First-principles data

tetragonal SrNi2As2 [No. 129], keeping the SrPt2As2 lattice by optB88-vdW => density of electronic states g(E) within roughly 0.2 eV on either side of the Fermi level 0.791 states/eV per atom
hexagonal Zr4Al3 [No. 191], -1.2% equibiaxial strain in (0001) by PW91 => density of electronic states g(E) within roughly 0.2 eV on either side of the Fermi level 0.544 states/eV per atom
delta-AuSn [P63/mmc] by PBE => density of electronic states g(E) within roughly 0.2 eV on either side of the Fermi level 0.311 states/eV per atom, mean Fermi velocity ⟨vF⟩ 11.57 10⁵ m/s
orthorhombic TiNiSi4 [No. 22], pressure: 20 GPa by rev-vdW-DF2 => density of electronic states g(E) within roughly 0.2 eV on either side of the Fermi level 0.542 states/eV per atom
PdPtCo2O4 [C2/m], +3% uniaxial strain along [001], other dimensions held by PBE => density of electronic states g(E) within roughly 0.2 eV on either side of the Fermi level 0.226 states/eV per atom, uniaxial stress (tension positive) 8.757 GPa
tetragonal Pt2Ag2AlAs [No. 99], +0.5% equibiaxial strain in (100) by PBEsol => density of electronic states g(E) within roughly 0.2 eV on either side of the Fermi level 0.546 states/eV per atom, E(ε) − E(0) 0.238 meV/atom, average in-plane normal stress (+ tensile, − compressive) 0.516 GPa
rhombohedral Cs2Ba3Sr3 [No. 160], +2% uniaxial strain parallel to [0001] by PBE+D4 => density of electronic states g(E) within roughly 0.2 eV on either side of the Fermi level 1.640 states/eV per atom
BiGaN2 [P4/mmm] by WC => density of electronic states g(E) within roughly 0.2 eV on either side of the Fermi level 0.269 states/eV per atom, mean Fermi velocity ⟨vF⟩ 7.627 10⁵ m/s
tetragonal NaAsTe2 [No. 127] by SCAN => density of electronic states g(E) within roughly 0.2 eV on either side of the Fermi level 0.699 states/eV per atom
hcp Co [P63/mmc], +2.4% biaxial strain in the (0001) plane by PBEsol => density of electronic states g(E) within roughly 0.2 eV on either side of the Fermi level 0.859 states/eV per atom, spin polarization around the Fermi energy -62.39 %, maximum site-projected spin moment 1.608 μB, average in-plane normal stress (+ tensile, − compressive) 10.96 GPa; vs experiment: unstrained Co (P63/mmc): ordered moment = 1.71 μB (powder, for Co)
monoclinic Ti4NbN5 [No. 12], (100) in-plane biaxial strain of +2.25%, no out-of-plane cell relaxation by optB88-vdW => density of electronic states g(E) within roughly 0.2 eV on either side of the Fermi level 0.471 states/eV per atom
HfTlAlAs2 [P-4m2] by revPBE => density of electronic states g(E) within roughly 0.2 eV on either side of the Fermi level 0.696 states/eV per atom
tetragonal Ni2InBi [No. 99], pressure: 12 GPa by PBEsol => density of electronic states g(E) within roughly 0.2 eV on either side of the Fermi level 0.385 states/eV per atom, mean Fermi velocity ⟨vF⟩ 5.704 10⁵ m/s
trigonal AgAlNF [No. 156] by PBE+D3(BJ) => density of electronic states g(E) within roughly 0.2 eV on either side of the Fermi level 0.469 states/eV per atom, mean Fermi velocity ⟨vF⟩ 3.199 10⁵ m/s
orthorhombic TiMoSi4 [No. 38], +3% equibiaxial strain in (001) by rev-vdW-DF2 => density of electronic states g(E) within roughly 0.2 eV on either side of the Fermi level 0.711 states/eV per atom
tetragonal Rb2Sn2O5 [No. 123], +1.2% uniaxial strain parallel to [100] by PBEsol => density of electronic states g(E) within roughly 0.2 eV on either side of the Fermi level 0.119 states/eV per atom, E(ε) − E(0) -0.025 meV/atom, uniaxial stress (tension positive) 0.061 GPa